Computed values

| formula | symmetry | observed | method | mean atomic volume [A^3/atom] |
|---|---|---|---|---|
| InGeBO5 | #15 | - | r²SCAN | 9.4 |
| LaCuAl3 | I4mm | - | r²SCAN | 19.6 |
| V3PN | Cmcm | - | r²SCAN | 11.0 |
| CsScRh5As2 | P4/mmm | - | PBE | 20.4 |
| Zr3Al3C5 | #160 | - | r²SCAN | 12.2 |
| BiCuW2O8 | #2 | BiCuW2O8 (P1): volume = 13.12 Å³/atom (diffraction) | r2SCAN+rVV10 | 13.1 |
| BaLaAl6 | #51 | - | r²SCAN | 24.2 |
| BaSn2 | #164 | volume = 34.65 Å³/atom (293 K, diffraction) | PBE | 36.4 |
| BaPb(OH)4 | P2 | - | r2SCAN+rVV10 | 13.0 |
| InOCl | Pmmn | - | r²SCAN | 20.2 |
| Ruddlesden-Popper Ba2SnO4 | #139 | volume = 16.17 Å³/atom (diffraction) | r²SCAN | 16.4 |
| B2 HfPt | - | volume = 16.85 Å³/atom (diffraction) | PBE | 18.5 |